v2-sregTM run on Zr₂SnTiTe₈ (C2/m), (001) plane strained biaxially by +3% finished: calculated Eg = 0.00 eV
DFT (PBEsol) run on HgS (Pm-3m), on the lattice of PbS finished: calculated Eg = 0.00 eV [measured: unstrained HgS (trigonal): band gap 2.0 eV (approximate value)]
HSE06 hybrid DFT run on ZnCdHg₄S₂Se₄ (Cm), (100) plane strained biaxially by +4.5%, remaining dimensions unchanged finished: calculated Eg = 0.41 eV
r2SCAN meta-GGA run on Cu₂ZrTe₃ (P2₁/m) (remark: doubtful: the gap is so narrow that the bands may be crossed or inverted) finished: calculated Eg = 0.06 eV
r2SCAN meta-GGA run on Fe3Ni2 (P4/mmm), +0.8% uniaxial strain along [100] finished: calculated Eg = 0.00 eV
rev-vdW-DF2 run on LiO2Br (P42/ncm), +2.4% biaxial strain in the (001) plane, other dimensions held finished: calculated Eg = 1.41 eV
HSE12s run on CaPdSn₆ (P4/mmm) finished: calculated Eg = 0.00 eV
r2SCAN meta-GGA run on Sr2AuBiO6 (C2/m) (remark: doubtful: two programs disagree under PBEsol) finished: calculated Eg = 1.83 eV
TM run on kyanite (Al2SiO5) (P-1), +3% uniaxial strain along [010], other dimensions held finished: calculated Eg = 5.58 eV [measured: unstrained Al2SiO5 (kyanite, P-1): band gap 9.4 eV (300 K, normal-incidence specular reflectance)]
HSE06 hybrid DFT run on YGaI₂Cl₂ (P1̄), (001) plane strained biaxially by -2% finished: calculated Eg = 2.41 eV
HSE06 hybrid DFT run on Sc₃Hf₂N₄ (R3̄m) finished: calculated Eg = 0.00 eV
r2SCAN meta-GGA run on CuAg₃V₄O₁₂ (Immm), (001) plane strained biaxially by +1.5% finished: calculated Eg = 0.00 eV
M06-SX run on SrNb2O6 (P-31m) finished: calculated Eg = 6.01 eV [measured: SrNb2O6 (P21/c): band gap 4.18 eV (powder, UV-vis diffuse reflectance absorption edge)]
HSEsol run on Ca2NiN2 (I4/mmm) finished: calculated Eg = 2.35 eV
HSE06 hybrid DFT run on In₄PAsSb₂ (Pmm2) finished: calculated Eg = 0.30 eV
HSE06 hybrid DFT run on Sc₂Ni₉Ga (P4/mmm), (001) plane strained biaxially by +2.4%, remaining dimensions unchanged (remark: doubtful: the cell isn't fully relaxed) finished: calculated Eg = 0.00 eV